DFT results

RuTiCN [#38] | r2SCAN+SOC | ΔH_f: -0.36 eV per atom
Ag2CdSiSeTe3 [#8] | SevenNet-l3i5 (machine-learned potential) | wavenumber of the lowest-lying optical phonon at the Brillouin zone centre (negative if imaginary): 24.39 cm^-1
MgAu2Ga [P4/mmm] | TM | V/N: 16.6 Å³/atom; vs experimental value: MgAu2Ga (P63/mmc): volume 17.91 Å³/atom (297 K, diffraction)
Al4NP2As [#115] | GFN1-xTB (tight binding) | G_Hill: 32.85 GPa | E_VRH: 85.74 GPa | second-order elastic constant C11: 132.7 GPa | second-order elastic constant C12: 37.28 GPa | second-order elastic constant C13: 55.52 GPa | second-order elastic constant C33: 99.92 GPa
AgSnSb [#216] | DFT (PBEsol) | polycrystalline longitudinal elastic wave velocity v_l: 3.391 km/s | S-wave velocity of the polycrystalline material: 1.377 km/s | Debye temperature Θ_D from the average sound velocity: 157.9 K
SrMn2Cl6 [P-31m] | DFT (PBEsol) | computed band gap: 1.89 eV
InZrAg [#194] | DFT (PBEsol) | second-order elastic constant C33: 163.9 GPa | second-order elastic constant C44: 51.25 GPa | ħω_p (directional average): 4.521 eV | Drude ħω_p (ab-plane component): 2.656 eV | Drude plasma frequency for light polarized along c: 6.870 eV | (ρλ)_avg over directions: 11.49 10⁻¹⁶ Ω m²
Cd2Hg2ZnSe5 [#8], +1.5% biaxial strain in the (001) plane | r2SCAN meta-GGA | largest Cd–ligand distance in the first coordination shell: 2.680 Å | ε_zz (z normal to the (001) plane): -1.852 %
2H-SnS2 [P-3m1], -3% uniaxial strain along [1-100] | r2SCAN+D3(BJ) (remark: doubtful: two programs disagree under rev-vdW-DF2) | c-axis phonon thermal conductivity κ_ph at room temperature: 2.508 W m⁻¹ K⁻¹; vs experimental value: SnS2 (P-3m1): thermal conductivity 3.45 W/(m K) (nanostructure, 16 nm, in the basal plane, 295 K, microfabricated thermoelectric measurement platform)
B2AsSb [R3m], +3% uniaxial strain along [1-100], other dimensions held | DFT (PBEsol) | computed E_g^dir: 0.959 eV
Ca6Al3GaAs8 [#1] | GW (G0W0@r2SCAN) | computed band gap: 1.92 eV
Ge3H12GaN [R3m] | HSE06+D3 | computed band gap: 5.48 eV
Nb3VMo4 [#123] | HSE06 hybrid DFT | V/N: 15.8 Å³/atom
Mg3Zn5S5Te3 [#156] | r2SCAN meta-GGA | electron band mass: 0.24 mₑ
Ru2CuAl3 [Pm], on the lattice of Ag2CuAl3 | DFT (PBEsol) | near-Fermi-level density of states (DOS, window half-width ≈ 0.2 eV): 0.809 states/eV per atom | ħω_p (directional average): 2.832 eV | (ρλ)_avg over directions: 15.34 10⁻¹⁶ Ω m²
Sc5In3N8 [Immm] | PET-OMAD-S (machine-learned potential) | ΔH_f: -1.20 eV per atom